{"compound": "trigonal TaSi₃C₂Ge₂", "space_group": "P3m1, trigonal", "method": "rev-vdW-DF2", "formation energy per atom [eV atom⁻¹]": 0.2}
{"compound": "tetragonal KScSn₂O₆", "space_group": "P4/mmm, tetragonal", "system": "at 4 GPa", "method": "DFT (PBEsol)", "calculated VBM–CBM gap [eV]": 1.8}
{"compound": "monoclinic GeSi₃", "space_group": "C2/m, monoclinic", "system": "at 2 GPa", "method": "r2SCAN meta-GGA", "remark": "without LO-TO splitting", "ω_max(Γ) [cm^-1]": 520, "experiment": "Si0.75Ge0.25 (diamond-type random alloy, Fd-3m): highest zone-centre phonon 502 cm⁻¹ (film, 300 K, Raman scattering)"}
{"compound": "hexagonal ZrVN₂", "space_group": "P6̄m2, hexagonal", "method": "SevenNet-0 (machine-learned potential)", "elastic stiffness coefficient c44 [GPa]": 69.19, "Hill-averaged Poisson ratio": 0.349, "speed of sound (longitudinal, polycrystalline) [km s⁻¹]": 7.619, "S-wave velocity of the polycrystalline material [km s⁻¹]": 3.671, "θD from the mean sound velocity [K]": 561.6}
{"compound": "hexagonal Pt₃In₂", "space_group": "P6₃/mmc, hexagonal", "method": "revPBE", "calculated VBM–CBM gap [eV]": 0.0, "experiment": "band gap 0 eV (a metal, no gap)"}
{"compound": "β-Bi₂Pd", "system": "-3.6% uniaxial strain along [110], other dimensions held", "method": "PBE+D3(BJ)", "calculated VBM–CBM gap [eV]": 0.0, "experiment": "unstrained Bi2Pd (I4/mmm): band gap 0 eV (a metal, no gap)"}
{"compound": "orthorhombic Sc₂PbZrO₆", "space_group": "Pmn2₁, orthorhombic", "system": "+1.5% uniaxial strain along [100]", "method": "DFT (PBE)", "average volume per atom [A^3/atom]": 13}
{"compound": "tetragonal CdHg₃SeTe₃", "space_group": "P4/mmm, tetragonal", "method": "PW91", "electronic DOS in a window of about ±0.2 eV centered on the Fermi energy [states/eV per atom]": 0.524}
{"compound": "SnSSe", "system": "sheet", "method": "DFT-LDA", "mean in-plane stiffness (2D Young's modulus) [N/m]": 68.09}
{"compound": "MoS3", "system": "sheet", "method": "DFT-LDA", "IP [eV]": 6.2}
{"compound": "rhombohedral HfZrWMo₃", "space_group": "R3m, rhombohedral", "system": "+3% biaxial strain in the (0001) plane", "method": "r2SCAN meta-GGA", "electronic DOS in a window of about ±0.2 eV centered on the Fermi energy [states/eV per atom]": 0.476}
{"compound": "trigonal In₅AlN₆", "space_group": "P31m, trigonal", "method": "DFT (PBEsol)", "remark": "doubtful: the gap is so narrow that the bands may be inverted", "CBM effective mass [m_0]": 0.04}
{"compound": "Sr2ZnMoO6", "space_group": "Fm-3m", "system": "+1% uniaxial strain along [001]", "method": "HSE03", "calculated minimum vertical band gap [eV]": 3.516}
{"compound": "orthorhombic VW₄", "space_group": "Fmmm, orthorhombic", "method": "DFT (PBEsol)", "electronic DOS in a window of about ±0.2 eV centered on the Fermi energy [states/eV per atom]": 0.461}
{"compound": "rhombohedral ZrVC₂", "space_group": "R3̄m, rhombohedral", "method": "PW91", "average volume per atom [A^3/atom]": 11}
{"compound": "CaAl2Si2-type BaCd₂As₂", "method": "DFT (PBE)", "remark": "doubtful: the gap is so narrow that the bands may be crossed or inverted", "calculated minimum vertical band gap [eV]": 0.141, "experiment": "band gap 0.4 eV (CaAl2Si2-type trigonal, ceramic, four-probe electrical resistivity versus temperature)"}
{"compound": "cubic CoPd", "space_group": "Pm3̄m, cubic", "method": "DFT (PBEsol)", "formation energy per atom [eV atom⁻¹]": 0.2}
{"compound": "gallium(II) selenide (GaSe)", "system": "two-dimensional crystal, +1.2% biaxial strain in its plane", "method": "r2SCAN meta-GGA", "IP [eV]": 6.0}
{"compound": "rhombohedral CrV₃O₆", "space_group": "R3, rhombohedral", "method": "revPBE", "electronic DOS in a window of about ±0.2 eV centered on the Fermi energy [states/eV per atom]": 1.272, "spin polarisation in the vicinity of the Fermi level [%]": 10.77, "maximum site-projected spin moment [μB]": 1.220}
{"compound": "monoclinic GeSi₂N₄", "space_group": "Pm, monoclinic", "method": "optB88-vdW", "calculated minimum vertical band gap [eV]": 4.048}
{"compound": "rhombohedral zirconium monobromide (ZrBr)", "space_group": "R3̄m, rhombohedral", "method": "PBE+D3(BJ)", "remark": "doubtful", "electronic DOS in a window of about ±0.2 eV centered on the Fermi energy [states/eV per atom]": 0.200}
{"compound": "W2RuFe3", "space_group": "Ama2", "system": "-1% biaxial strain in the (010) plane", "method": "DFT (PBEsol)", "lattice parameter along the a axis [Å]": 7.651, "cell parameter along the b axis [Å]": 8.218, "cell length c [Å]": 4.710, "crystal density [g/cm^3]": 14.27, "average distance from each atom to its closest neighbor [Å]": 2.436, "minimum first-shell coordination distance d_min of W [Å]": 2.695}
{"compound": "hexagonal Zr₂PbO₃", "space_group": "P6̄m2, hexagonal", "system": "at 3 GPa", "method": "DFT (PBEsol)", "average volume per atom [A^3/atom]": 14}
{"compound": "tetragonal Al₂BiSe₄", "space_group": "P4/nnc, tetragonal", "system": "on the lattice of Ga2BiSe4", "method": "r2SCAN meta-GGA", "average distance from each atom to its closest neighbor [Å]": 2.487, "average nearest-neighbor distance at the 4-coordinate Al site [Å]": 2.408}